Simulation summary

PBEsol run on A15 GaV₃ finished: calculated band gap = 0.00 eV [lab value: band gap = 0 eV (a metal, no gap)]
HSE06 run on Ba₂Li₃As₄ (#72) finished: calculated band gap = 0.00 eV
DD-r2SCANH run on B₃O₄F (#29) finished: calculated band gap = 13.26 eV
HSE06 run on Cs3Cu3P2 (R-3m) finished: calculated band gap = 1.86 eV
HSE06 run on Tc₃Nb₃Rb₂Te₆ (#174) finished: calculated band gap = 1.06 eV
r2SCAN+rVV10 run on Hg₃TlKSe₄ (#12) finished: calculated band gap = 1.24 eV
r²SCAN run on KNiAu₃C₆N₆ (#149) finished: calculated band gap = 2.25 eV
r²SCAN run on Sr2MnMoO6 (R-3) finished: calculated band gap = 0.61 eV